DFT results

Ba₂Mn₂As₂O (C2/m) | DFT (r2SCAN) | volume: 23.1 Å³ per atom
C₉H₆DyN₃O₇ (P-1) | r²SCAN+rVV10 | volume: 10.1 Å³ per atom
Ba₃In₂F₁₂ (P4/mbm) | DFT (r2SCAN) | volume: 15.1 Å³ per atom
GaTe0.364S0.636 (P63/mmc), random alloy | r²SCAN+rVV10 | volume: 25.2 Å³ per atom
InGaN2 (Pmc21) | DFT (r2SCAN) | volume: 13.3 Å³ per atom
Cd0.233Mg0.767CN2 (R-3m), random alloy | DFT (r2SCAN) | volume: 11.4 Å³ per atom
InV0.75P0.25O4 (Cmcm), random alloy | DFT (r2SCAN) | volume: 13.2 Å³ per atom
Gd₂Ge₂O₇ (C2/m) | DFT (r2SCAN) | volume: 14.5 Å³ per atom [measured: Gd2Ge2O7 (P1): volume = 13.02 Å³/atom (diffraction)]
BaAgP (P63/mmc) | r²SCAN+rVV10 | volume: 25.7 Å³ per atom [measured: volume = 25.76 Å³/atom (diffraction)]
Zr₅Si₂.₂₅Pt₀.₇₅ (P6₃/mcm), configurationally random alloy | DFT (r2SCAN) | volume: 19.5 Å³ per atom
Cd0.875Mg0.125GeAs2 (I-42d), random alloy | r²SCAN+rVV10 | volume: 24.9 Å³ per atom
Ba(MgₓAg₁₋ₓ)₂Ge₂ (x = 0.75) (I4/mmm), configurationally random alloy | DFT (r2SCAN) | volume: 24.2 Å³ per atom
Ca3Ga2N4 (C2/c) | DFT (r2SCAN) | volume: 13.6 Å³ per atom
Ca(LuₓAl₁₋ₓ)₂O₄ (x = 0.25) (Pnma), configurationally random alloy | DFT (r2SCAN) | volume: 10.3 Å³ per atom
o-MoRuP | DFT (r2SCAN) | volume: 13.5 Å³ per atom
BeZnGe2As4 (I-4) | DFT (r2SCAN) | volume: 21.1 Å³ per atom